Calculated properties

| Compound | Space group | Case | Functional | Remark | Result | experimental value |
|---|---|---|---|---|---|---|
| Ag2CdGeS3Se | Cm | - | DFT (r2SCAN) | - | bulk modulus 57 GPa | - |
| Ni3Al | I4/mmm | - | CHGNet 0.3.0 (machine-learned potential) | - | volume 11 Å³ per atom | - |
| Fe4CoNi3B4 | Amm2 | - | DFT-PBEsol | - | net magnetic moment 0.7 μB per atom | - |
| Cs2AuH5 | I4mm | under biaxial strain of -2% in the (001) plane | MS2 | - | mean electron effective mass 0.75 electron masses | - |
| V12PbAs3 | Fm-3 | - | vdW-DF3-opt2 | - | volume 14 Å³ per atom | - |
| BaB6 (barium hexaboride) | Pm-3m | - | hybrid DFT (HSE06) | doubtful | theoretical band gap 0.4 eV | - |
| Ni2PbGa2 | P6_3/mmc | - | DFT-PBEsol | without LO-TO splitting | highest zone-center phonon frequency 222 cm⁻¹ | - |
| GaSb2Se | R3m | - | vdW-DF-cx | - | volume 27 Å³ per atom | - |
| Li3TaO4 (lithium orthotantalate) | Pmn2_1 | under 2.5 GPa | GLLB-SC | doubtful | hole mass (harmonic mean over directions) 2.494 m_e | - |
| ordered WGe0.5Si1.5 | Cm | - | DFT (LDA) | - | theoretical band gap 0.0 eV | - |
| VRu2Ga | Pm-3m | - | BLYP | doubtful: it includes the strain energy of another functional's geometry | energy relative to the Fm-3m order 36.62 meV/atom | - |
| TiPdNi4 | F-43m | uniaxially strained by +1.2% along [001] | DFT-PBEsol | - | volume 12 Å³ per atom | - |
| Nb2TaAu2 | I4/mmm | - | hybrid DFT (HSE06) | - | density of states within about 0.2 eV of the Fermi level 0.512 states/eV per atom; shear modulus (Hill average) 71.58 GPa; Young's modulus (Hill average) 191.6 GPa; elastic constant C11 268.7 GPa; elastic constant C12 183.2 GPa; elastic constant C13 145.7 GPa | - |
| Rb2GeClBr5 | I4mm | +1.6% biaxial strain in the (001) plane | MGGAC | - | mean electron effective mass 0.54 electron masses | - |
| Al2SnO5 | Pnnm | - | SevenNet-0+D3(BJ) (machine-learned potential) | - | lowest optical phonon at the zone centre (negative if imaginary) -118.9 cm⁻¹ | - |
| Cs2Mg2Zn6As3P3 | Fmm2 | Fmm2 order with 47% unlike pairs | hybrid DFT (HSE06) | - | density 4.526 g/cm³; mean distance to the nearest neighbour 2.657 Å; lattice constant a 8.330 Å; lattice constant b 8.491 Å; lattice constant c 21.25 Å | - |
| LaCu2BiS4 | P2/m | - | DFT-PBEsol | - | formation energy -0.7 eV per atom | - |
| pyrite-type SnO2 | Pa-3 | +2.25% shear strain between [110] and [001] | MACE-MPA-0 (machine-learned potential) | - | energy relative to the unstrained cell 1.780 meV/atom; shear stress 2.209 GPa | - |
| Nb3VSe10 | Pm | +2% biaxial strain in the (001) plane, other dimensions held | rev-vdW-DF2 | - | density of states within about 0.4 eV of the Fermi level 0.292 states/eV per atom; energy relative to the unstrained cell 6.769 meV/atom; mean in-plane stress, positive in tension 2.037 GPa | - |
| C3H6N8 | P-1 | under 2 GPa | HSE06+D3(BJ) | - | volume 8 Å³ per atom | C3H6N8 (P-1) at ambient pressure: volume 8.57 Å³/atom (150 K, diffraction) |
| Li2AgCl | Cmcm | - | DFT-PBEsol | - | formation energy -0.9 eV per atom | - |
| ordered MnS0.75Se0.25 | P3m1 | in the Cd4S3Se lattice | DFT (r2SCAN) | - | largest spin moment on one atom 4.532 μB | - |
| Ti8C2N3 | C2/m | under biaxial strain of +1.5% in the (001) plane | PET-OMat-S (machine-learned potential) | - | energy relative to the unstrained cell 5.400 meV/atom; mean in-plane stress, positive in tension 4.580 GPa | - |
| TlCoCrO6 | P312 | - | DFT (r2SCAN) | doubtful: the cells may be in different spin or electronic states, so their differences needn't come from the stated change | mean distance to the nearest neighbour 1.883 Å | - |
| LaAu | R-3m | - | hybrid DFT (HSE06) | - | theoretical band gap 0.0 eV | - |
| Ru4Co2PdNi | Amm2 | - | PET-OMat-S (machine-learned potential) | - | shear modulus (Hill average) 104.0 GPa; Young's modulus (Hill average) 270.9 GPa; Poisson's ratio (Hill average) 0.302; longitudinal speed of sound in a polycrystal 5.760 km/s; transverse speed of sound in a polycrystal 3.066 km/s; elastic Debye temperature 434.9 K | - |
| Sn3Si6C | Imm2 | +1% biaxial strain in the (001) plane | DFT (r2SCAN) | - | lattice constant a 3.945 Å; lattice constant b 3.967 Å; lattice constant c 28.12 Å; density 4.050 g/cm³; mean distance to the nearest neighbour 2.356 Å; shortest distance from Sn to its first shell of neighbours 2.315 Å | - |
| VWNi8 | Pmmm | - | SevenNet-l3i5 (machine-learned potential) | - | volume 11 Å³ per atom | - |
| ordered PbMg0.5Zn1.5S3 | Pm | - | PET-OMat-S (machine-learned potential) | - | shear modulus (Hill average) 20.30 GPa; Young's modulus (Hill average) 53.71 GPa; Poisson's ratio (Hill average) 0.323; longitudinal speed of sound in a polycrystal 4.011 km/s; transverse speed of sound in a polycrystal 2.050 km/s; elastic Debye temperature 238.0 K | - |
| ordered Mg0.5Zn0.5S0.5Se0.5 | R3m | under biaxial strain of +2% in the (10-10) plane | AM05 | - | energy relative to the unstrained cell 5.093 meV/atom; mean in-plane stress, positive in tension 1.780 GPa | - |
| Ta4Ge3P | R-3m | - | PET-MAD-S 1.6 (machine-learned potential) | - | shear modulus (Hill average) 47.80 GPa; Young's modulus (Hill average) 129.3 GPa; elastic constant C11 219.1 GPa; elastic constant C12 100.8 GPa; elastic constant C13 132.0 GPa; elastic constant C33 157.8 GPa | - |
| MgAl2GeO6 | P-3m1 | under biaxial strain of -0.8% in the (0001) plane | PET-OMAD-S+D3(BJ) (machine-learned potential) | - | energy relative to the unstrained cell 1.727 meV/atom; mean in-plane stress, positive in tension -3.399 GPa | - |